Na2CrSe2 in C2/m was studied in DFT (r2SCAN), where its volume per atom equals 24.5 Å3/atom. Within DFT (r2SCAN), Ho3BiN in Pm-3m is found to have a calculated density of 10.95 g/cm^3 and a DOS(EF) of 0.69 per eV per atom. Within the free ion's multiplets, europium(II) phosphate in R-3m is found to have a 300 K effective moment of the f-block ion in the free-ion limit of 7.9 Bohr magnetons. Within DFT (r2SCAN), Yb2FeP2 in P63/mmc is found to have a calculated Eg of 0.00 eV. Within DFT (PBE), V5Si3O in P6_3/mcm is found to have a calculated density of 5.45 g/cm^3, an E_compound − E_competing phases of 77 meV atom⁻¹, an energy of cohesion of 5.71 eV atom⁻¹ and a DOS(EF) of 0.75 per eV per atom. RbPrO2 in Cmcm was studied in DFT (r2SCAN), where its formation enthalpy equals -2.59 eV atom⁻¹. CdBr2 in R-3m was studied in HSE06+D3, where its volume per atom equals 32.7 Å3/atom. Within DFT (r2SCAN), Ba2Pd4H in F-43m is found to have a calculated density of 8.54 g/cm^3, an energy of cohesion of 3.84 eV atom⁻¹ and a DOS(EF) of 0.488 per eV per atom. CsVO2 in I-42d was studied in r2SCAN+U, where its volume per atom equals 18.9 Å3/atom. Within DFT (r2SCAN), KAl(CO3)2 in R-3m (spin polarisation off) is found to have a volume per atom of 11.2 Å3/atom. CsK2As7 in P-1 was studied in DFT (r2SCAN), where its calculated Eg equals 1.87 eV. xenotime yttrium phosphate was studied in hybrid DFT (HSE06), where its calculated lowest direct bandgap equals 8.03 eV. In the lab, it shows an optical gap of 8.55 eV (powder, 7 K, exciton peak in VUV luminescence excitation spectrum).